DFT results

With r2SCAN+rVV10, we obtain for hexagonal CuAg₂P (#185) a formation energy of 0.11 eV per atom.
With r2SCAN+rVV10, we obtain for tetragonal BaMgAsF (#129) a density of 4.64 g/cm³, an energy above competing phases of -39 meV/atom and a cohesive energy of 4.34 eV/atom.
Calculations on orthorhombic BaYGe₂ (#59) with r2SCAN yield a formation energy of -0.64 eV per atom.
Calculations on orthorhombic MoPt₃P₅ (#29) with r2SCAN+rVV10 yield a volume of 15.6 Å³ per atom.
Calculations on ScTa6Ge (Cmcm) (compare: mixture) with BEEF-vdW yield a formation energy in BEEF-vdW of -0.182 eV per atom, a spread of the formation energy over BEEF-vdW's ensemble of 0.036 eV per atom, a spread of the energy above the mixture of its competing phases of 26 meV per atom and a share of the ensemble in which it lies below the mixture of its competing phases of 11 %.
Calculations on Li2YMn2Zr2N6H (Cm) with r2SCAN yield a volume of 11.4 Å³ per atom.
Calculations on monoclinic Se₂S (#5) with AFQMC on cohesion (against r2SCAN+rVV10) yield a correction by AFQMC to the cohesive energy of -0.09 eV per atom.
With r2SCAN, we obtain for Nb2AlC MAX phase (P63/mmc) a shear modulus of 120 GPa and a Young's modulus of 296 GPa. When it is measured, the shear modulus is 117 GPa (polycrystal, ultrasonic speeds of sound) and the Young's modulus is 286 GPa (polycrystal, ultrasonic speeds of sound).